First-principles data

Crystal; Symmetry; System; experiment; Functional; Remark; Result
Ta2AuAl; I4/mmm; -; -; HSE; without LO-TO splitting; highest zone-center phonon frequency 312 cm-1
NiAsSe; Pmn21; -; NiAsSe (P213): volume = 16.66 Å³/atom (diffraction); HSE; -; volume 16.9 Å³/atom
K2H2TeS; Cm; -; -; HISS; -; calculated band gap 2.07 eV
MoVS3Te; P3m1; -; -; optB88-vdW; -; net magnetic moment 0.13 μB/atom
ordered Ga0.2Sc0.6In0.2N; Imm2; -; -; PET-OMAD-S (machine-learned potential); -; formation energy -1.22 eV/atom
Co3PtN; Pm-3m; -; -; r²SCAN; "doubtful; without LO-TO splitting"; highest zone-center phonon frequency 601 cm-1
ZrTiSi; P4/nmm; -; -; HSE; doubtful: it includes the strain energy of another functional's geometry; formation energy -0.84 eV/atom
CaBi2S4; C2/m; -; -; SevenNet-0 (machine-learned potential); -; elastic Debye temperature 187.6 K
MgCaS2; R-3m; -; -; PBEsol+D3; -; volume 19.6 Å³/atom
NaAg4Cl5; I4/mmm; -; -; GGA-PBEsol; -; mean electron effective mass 0.28 m_e
Sc3HfZr2Ni6; C2/m; under biaxial strain of -1% in the (001) plane; -; r²SCAN; without LO-TO splitting; highest zone-center phonon frequency 254 cm-1
TaNS; R-3m; -; -; optPBE-vdW; -; hole mass (harmonic mean over directions) 2.636 m_e
Co2HfSi2; I4/mmm; +1.2% shear strain between [100] and [001]; -; r²SCAN; -; "density of states within about 0.2 eV of the Fermi level 0.428 states/eV per atom; energy relative to the unstrained cell 0.738 meV/atom; shear stress 1.519 GPa"
BeCd2Te3; P3m1; +1.2% biaxial strain in the (0001) plane; -; SevenNet-0+D3(BJ) (machine-learned potential); -; volume 30.2 Å³/atom
Cs2AgRhF6; Fm-3m; in the unit cell of Cs2KRhF6; -; PBEsol+DMFT; -; "largest lasting moment of a d shell in the paramagnet 0.018 μB; largest instantaneous moment of a d shell 0.806 μB"
Ag2Zn; I4/mmm; (100) in-plane biaxial strain of +2.4%, no out-of-plane cell relaxation; -; HSE; without LO-TO splitting; highest zone-center phonon frequency 140 cm-1
In6BiSbTe4; C2/m; -; -; r²SCAN; without LO-TO splitting; highest zone-center phonon frequency 124 cm-1
Zn3STe2; P3m1; -; -; HSE12s+SOC; -; calculated band gap 1.13 eV
4H-ZnS; -; -1.2% [11-20] uniaxial strain; unstrained ZnS (4H, P63mc): band gap = 3.85 eV; B1WC; -; calculated band gap 3.22 eV
Al2S3; I41md; -; Al2S3 (P61): formation enthalpy = -172.9 kcal/mol (298 K, combustion microbomb calorimetry); GGA-PBEsol; -; formation energy -1.05 eV/atom
BaSnF6; R-3m; -; -; HLE16; -; "mean electronic relative permittivity 2.022; long-wavelength refractive index (mean over directions) 1.422; birefringence (extraordinary less ordinary index) 0.024"
CrRh; Pmma; -; -; MS-B86bl; -; "density of states within about 0.2 eV of the Fermi level 1.008 states/eV per atom; mean Fermi velocity 3.538 10⁵ m/s"
CuAlSn2O6; R3; P = 16 GPa; -; LDA; -; volume 9.8 Å³/atom
ZrAlB4; Pmma; 2/2 superlattice; -; r²SCAN+D3(BJ)-ATM; -; density of states within about 0.4 eV of the Fermi level 0.151 states/eV per atom